First-principles data

DFT (r2SCAN) run on PtCaSb2 in #129 finished: magnetic moment = 0.0 μB per atom
r2SCAN+rVV10 run on CsGdZnTe3 in Cmcm finished: magnetic moment = 0.0 μB per atom
DFT (r2SCAN) run on NaMn2N3 in Cmc21 finished: magnetic moment = 0.0 μB per atom
DFT (r2SCAN) run on Ga3Cu2NiHf3 in #189 finished: magnetic moment = 0.0 μB per atom
r2SCAN0 run on ordered Cs0.5K0.5CaF3 in #44 finished: magnetic moment = 0.0 μB per atom
r2SCAN+U run on CsBaMoF6 in F-43m finished: magnetic moment = 0.3 μB per atom
DFT (r2SCAN) run on NiPaP in #194 finished: magnetic moment = 0.0 μB per atom
r2SCAN+rVV10 run on Ni3MnSb2 in #166 finished: magnetic moment = 0.7 μB per atom
DFT (r2SCAN) run on Na2Ir3Pt3B4 in P6/mmm finished: magnetic moment = 0.0 μB per atom
DFT (r2SCAN) run on Ir2YB2C in #139 finished: magnetic moment = 0.0 μB per atom
HSEsol run on CdLi2SiS4 in #31 finished: magnetic moment = 0.0 μB per atom
DFT (r2SCAN) run on Zn4Mn2As2Te3 in #119 finished: magnetic moment = 0.0 μB per atom
DFT (r2SCAN) run on SrTlIO6 in #182 finished: magnetic moment = 0.0 μB per atom
DFT (PBE) run on schreibersite (Fe3P) finished: magnetic moment = 1.4 μB per atom; vs expt.: net moment 1.38 μB/atom (extrapolated to 0 K, from the saturation magnetisation, on bulk and powder samples)
r2SCAN+rVV10 run on CoMn2H5Se in #107 finished: magnetic moment = 0.0 μB per atom
DFT (PBE) run on Bi4OsBr2 in #87 finished: magnetic moment = 0.0 μB per atom
r2SCAN+U run on Ra2CrVO6 in Fm-3m finished: magnetic moment = 0.0 μB per atom
DFT (r2SCAN) run on LuLaF6 in #31 finished: magnetic moment = 0.0 μB per atom
hybrid DFT (HSE06) run on CaTlCl3 in #221 finished: magnetic moment = 0.0 μB per atom
DFT (r2SCAN) run on AgC4N3 in #46 finished: magnetic moment = 0.0 μB per atom
DFT (r2SCAN) run on Ir2SrGe in #166 finished: magnetic moment = 0.0 μB per atom
DFT (r2SCAN) run on CuZnFe4O8 in R3m (remark: the magnetic order is undecided) finished: magnetic moment = 0.8 μB per atom; vs expt.: Cu0.5Zn0.5Fe2O4 (alloy, Fd-3m): saturation moment per atom 0.671 μB
DFT (PBE) run on Li3Sb in Fm-3m finished: magnetic moment = 0.0 μB per atom
optB86b-vdW run on Sn3ICl5 in #38 finished: magnetic moment = 0.0 μB per atom
r2SCAN+rVV10 run on ZnPtPdLi in #139 finished: magnetic moment = 0.0 μB per atom
DFT (r2SCAN) run on Ca2RuCu in Amm2 finished: magnetic moment = 0.0 μB per atom
r2SCAN+rVV10 run on Gd2CBr in #194 finished: magnetic moment = 3.7 μB per atom
r2SCAN+rVV10 run on RuPdF7 in #2 finished: magnetic moment = 0.0 μB per atom
DFT (r2SCAN) run on NiTiGe in #166 finished: magnetic moment = 0.0 μB per atom
DFT (r2SCAN) run on Zr3Al3C5 in R3m finished: magnetic moment = 0.0 μB per atom
DFT (r2SCAN) run on CrAs2O7 in P-1 finished: magnetic moment = 0.2 μB per atom
DFT (r2SCAN) run on defect zinc-blende C3N4 finished: magnetic moment = 0.0 μB per atom